When Mn2AsBr (R3m) is calculated with rev-vdW-DF2, the calculated band-gap energy is 0.00 eV.
We ran r²SCAN on stannite copper cadmium tin sulphide (#121) and found that its calculated band-gap energy is 0.31 eV. In the lab, it shows a band gap of 1.38 eV (tetragonal).
We ran GW (G0W0@PBE) on In2GaYN4 (#6) (at a pressure of 6 GPa) and found that its calculated band-gap energy is 1.31 eV.
We ran vdW-DF on Co2Pd3Si10 (I4/mmm) (+0.8% biaxial strain in the (001) plane) and found that its calculated band-gap energy is 0.00 eV.
When hexagonal caesium magnesium chloride (#194) (biaxially strained by -3.6% in the (0001) plane) is calculated with HSE06@PBE, the calculated band-gap energy is 6.65 eV. Measurements on unstrained CsMgCl3 (P63/mmc) find a band gap of 8.5 eV.
When Cs2Al2Br3Cl3 (#42) (in the unit cell of Cs2Tl2Br3Cl3) is calculated with HSE06@PBE (remark: doubtful: a control may not isolate what it is meant to, or may not be quite as described), the calculated band-gap energy is 2.81 eV.
When hcp elemental ruthenium (#194) (at a pressure of 2 GPa) is calculated with WC, the calculated band-gap energy is 0.00 eV. Experiment gives Ru (P63/mmc) at ambient pressure a band gap of 0 eV (a metal, no gap).
When zirconium titanate (#164) is calculated with HSE03, the calculated band-gap energy is 4.79 eV. When ZrTiO4 (alloy, Pbcn) is measured, the band gap is 3.65 eV (diffuse reflectance at room temperature).
When SnMgO2 (P4mm) is calculated with HSE06@PBE, the calculated band-gap energy is 2.32 eV.
We ran SCAN on rutile tin(IV) oxide (#136) ((001) biaxial strain, ε_∥ = +2%, ε_⊥ = 0) and found that its calculated band-gap energy is 0.92 eV. Experimentally, SnO2 (P42/mnm) has a band gap of 3.5 eV (n-type electrode).
When GaAl2As3 (#156) is calculated with LDA, the calculated band-gap energy is 1.13 eV.
We ran PBEsol on GeZrSi2O8 (#119) (in the unit cell of NbZrSi2O8) and found that its calculated band-gap energy is 1.24 eV.
We ran HSEsol on cubic K2SeBr6 (Fm-3m) and found that its calculated band-gap energy is 2.51 eV.
When WReS2Te2 (#187) is calculated with LDA (VWN), the calculated band-gap energy is 0.00 eV.
When IrCu3 (Cmmm) (at 4 GPa) is calculated with vdW-DF-cx, the calculated band-gap energy is 0.00 eV.
We ran PBE0@PBE on delta-H3AlO3 ((001) biaxial strain, ε_∥ = +2%, ε_⊥ = 0) and found that its calculated band-gap energy is 8.07 eV.
When wurtzite MgTe (P63mc) (-2% biaxial strain in the (11-20) plane) is calculated with HSE03, the calculated band-gap energy is 3.06 eV. Experimentally, unstrained MgTe (β, wurtzite, P63mc) has a band gap of 3.49 eV (direct).
We ran RPBE on In5GaAs5Sb (#156) and found that its calculated band-gap energy is 0.00 eV.
When BiSbSe2Te (#160) is calculated with GW (G0W0@PBE), the calculated band-gap energy is 0.57 eV. Experimentally, BiSbSe2Te (tetradymite solid solution, R-3m) has a band gap of 0.3 eV (77 K, scanning tunneling spectroscopy).
We ran PBE on In2Ga2AlSb5 (#160) ((0001) biaxial strain, ε_∥ = +1.5%, ε_⊥ = 0) and found that its calculated band-gap energy is 0.00 eV.
When TaW3Si8 (#139) (uniaxial ε_[001] = +3%, ε_⊥ = 0) is calculated with PBE, the calculated band-gap energy is 0.00 eV.
When vanadium(III) nitride (#194) is calculated with PW91, the calculated band-gap energy is 0.00 eV. Experimentally, VN (NaCl type, Fm-3m) has a band gap of 0 eV (a metal, no gap).
We ran r²SCAN on PbSi5C6 (P3m1) and found that its calculated band-gap energy is 0.41 eV.
We ran MS2 on ZrTi3Si4 (#6) (at a pressure of 4 GPa) and found that its calculated band-gap energy is 0.00 eV.
We ran PBEsol on Cu2CdTiS4 (#121) (biaxially strained by -2.25% in the (110) plane) and found that its calculated band-gap energy is 0.57 eV.
We ran HSE06@PBE on Ga5AlAs6 (#8) (biaxially strained by -1% in the (001) plane) and found that its calculated band-gap energy is 1.40 eV.
When Ag2MgGeS4 (#82) is calculated with PBE0@PBE, the calculated band-gap energy is 3.00 eV.
We ran HSE06 on Cr2SbTe (#187) (biaxially strained by +1.2% in the (0001) plane) and found that its calculated band-gap energy is 0.00 eV.
We ran PBE0@PBE on hafnium zirconate (#14) and found that its calculated band-gap energy is 6.37 eV.
We ran r²SCAN on Ga5P4Sb (#44) and found that its calculated band-gap energy is 0.93 eV.
When Ga3AsP2O12 (#5) is calculated with HSE06@PBE, the calculated band-gap energy is 5.82 eV.
When YAlO3 (Imma) is calculated with WC, the calculated band-gap energy is 4.35 eV.